At the GFN1-xTB (tight binding) level, SnSi₂Ge₃ [I-4m2] shows an elastic constant C44 of 35.73 GPa.
According to AM05, NiPt [R-3m] has a density of states within about 0.2 eV of the Fermi level of 1.556 states/eV per atom, a mean Fermi velocity of 3.255 10⁵ m/s, a spin polarisation near the Fermi level of -63.12 % and a largest spin moment on one atom of 0.735 μB. Experimentally, Ni0.5Pt0.5 (alloy, Fm-3m) has an ordered moment of 0.28 μB (for Ni, magnetic diffuse neutron scattering).
At the GGA-PBE level, monoclinic barium bismuthate [C2/m] (+1% biaxial strain in the (100) plane) shows a longest distance from O to its first shell of neighbours of 2.337 Å and a strain normal to the (100) plane of -0.668 %.
At the PBE+D3(BJ) level, ZrSn₄S₁₀ [P-3m1] (-1.6% biaxial strain in the (0001) plane) shows an energy relative to the unstrained cell of 5.748 meV/atom and a mean in-plane stress, positive in tension of -2.586 GPa.
According to HSE, Hf₂ZrSiO₈ [I-4m2] (+1.5% biaxial strain in the (001) plane, other dimensions held) has a calculated smallest direct gap of 5.945 eV.
At the CHGNet 0.3.0+D3(BJ) (machine-learned potential) level, gallium(II) sulfide (GaS) [P-6m2] (+1.5% biaxial strain in the (0001) plane) shows an energy relative to the unstrained cell of 3.192 meV/atom and a mean in-plane stress, positive in tension of 1.497 GPa.
At the MACE-MPA-0 (machine-learned potential) level, ordered Ge₀.₅Sn₀.₂₅Si₀.₂₅O₂ [Immm] (-0.8% biaxial strain in the (010) plane) shows an energy relative to the unstrained cell of 2.353 meV/atom and a mean in-plane stress, positive in tension of -4.791 GPa.
At the rev-vdW-DF2 level, zinc iodide (ZnI₂) [R-3m] (on the lattice of NiI2) shows a mean distance to the nearest neighbour of 2.798 Å and a mean distance from the Zn site to its 6 nearest neighbours of 2.798 Å.
At the GGA-PBE level, MgTi2Co2 [P4/mbm] shows a volume of 14.5 Å³ per atom.
At the GGA-PBE level, GST (Ge₂Sb₂Te₅) [Cm] (-1% biaxial strain in the (001) plane) shows a lattice constant a of 13.53 Å, a lattice constant b of 6.057 Å, a lattice constant c of 9.599 Å, a density of 5.984 g/cm³, a mean distance to the nearest neighbour of 2.853 Å and a shortest distance from Sb to its first shell of neighbours of 2.886 Å. As measured, unstrained Ge2Sb2Te5 (phase not stated) has a density of 6.15 g/cm³ (approximate).
At the MACE-MPA-0 (machine-learned potential) level, yttrium nitride (YN) [P6₃/mmc] (remark: without LO-TO splitting) shows a highest zone-center phonon frequency of 406 cm⁻¹.
At the GGA-PBEsol level, PbGe₃SSe₃ [Pm] shows a hole mass (harmonic mean over directions) of 0.395 m_e.
At the GGA-PBE level, sulvanite-type copper tantalum selenide (remark: without LO-TO splitting) shows a highest zone-center phonon frequency of 270 cm⁻¹.
According to GGA-PBE, Si5Ge4Sn [R3m] (-0.8% biaxial strain in the (0001) plane) has a strain normal to the (0001) plane of 0.338 %.
At the GGA-PBEsol level, In₆AlAs₄Sb₃ [R3m] (+2% biaxial strain in the (0001) plane) shows an energy relative to the unstrained cell of 7.662 meV/atom and a mean in-plane stress, positive in tension of 1.945 GPa.
According to GGA-PBE, ordered Sn₀.₄Si₀.₁Ge₀.₅ [Imm2] (+3% biaxial strain in the (001) plane, other dimensions held) has a density of states within about 0.2 eV of the Fermi level of 0.123 states/eV per atom, an energy relative to the unstrained cell of 16.59 meV/atom and a mean in-plane stress, positive in tension of 2.914 GPa.
According to RPBE, InAgO [P4/mmm] has a volume of 19.1 Å³ per atom.
According to GGA-PBEsol, δ′-dititanium nitride (+2% biaxial strain in the (001) plane) has a strain normal to the (001) plane of -1.188 %.
At the SCAN level, ordered Al₀.₇₅In₀.₂₅N [Pm-3m] (-2% uniaxial strain along [110]) shows a calculated band gap of 2.64 eV.
According to PBE0@PBE, GeSi₅C₆ [P3m1] has a calculated smallest direct gap of 4.777 eV.
According to r²SCAN, MgCu [P4mm] (remark: doubtful) has a density of states within about 0.2 eV of the Fermi level of 0.312 states/eV per atom.
At the LDA level, titanium dioxide (TiO₂) [Fm-3m] (on the lattice of HfO2) shows a hole mass (harmonic mean over directions) of 0.572 m_e. Experimentally, unstrained TiO2 (anatase, I41/amd) has a hole mass of 0.8 m_e.
According to GGA-PBEsol, delta′-niobium nitride (-1% biaxial strain in the (0001) plane) has a volume of 10.3 Å³ per atom. When unstrained NbN (P63/mmc) is measured, the volume is 10.55 Å³/atom (diffraction).
According to GGA-PBE, Pt₂Au₂CdGe [P-6m2] (on the lattice of Ni2Au2CdGe) has a mean distance to the nearest neighbour of 2.619 Å and a mean distance from the Pt site to its 11 nearest neighbours of 2.780 Å.
According to GGA-PBEsol, NbHfGa6 [C2/m] has a mean distance from the Hf site to its 12 nearest neighbours of 2.860 Å.
According to GGA-PBEsol, WNi₂Cu [Fm-3m] has a density of states within about 0.2 eV of the Fermi level of 0.856 states/eV per atom and a mean Fermi velocity of 2.489 10⁵ m/s.
At the PET-OMAD-S+D3(BJ) (machine-learned potential) level, barium disulfide (BaS₂) [C2/c] shows a volume of 27.2 Å³ per atom. Experiment gives BaS2 (C2/c) a volume of 29.04 Å³/atom (diffraction).
At the LDA level, rhombohedral Bi [R-3m] shows a volume of 33.9 Å³ per atom. In the lab, Bi (R-3m) shows a volume of 35.38 Å³/atom (diffraction).
According to GGA-PBE, a sheet of Re2S3Se (on the lattice of W2S3Se) has a density of states within about 0.2 eV of the Fermi level of 0.360 states/eV per atom.
At the PBE+D3 level, InAlAsBi [Pm] (remark: doubtful: it includes the strain energy of another functional's geometry) shows a formation energy of -0.11 eV per atom.
At the SCAN level, 2H-silicon carbide [P6₃mc] (started as wurtzite) (remark: doubtful: it includes the strain energy of another functional's geometry) shows a formation energy of -0.33 eV per atom. As measured, SiC (phase not stated) has a formation enthalpy of -15 kcal/mol, or -0.325 eV/atom (298 K).
According to LDA, ordered Ga₀.₅Al₀.₅N [Pmn2₁] (+0.8% biaxial strain in the (001) plane) has a hole mass (harmonic mean over directions) of 0.567 m_e.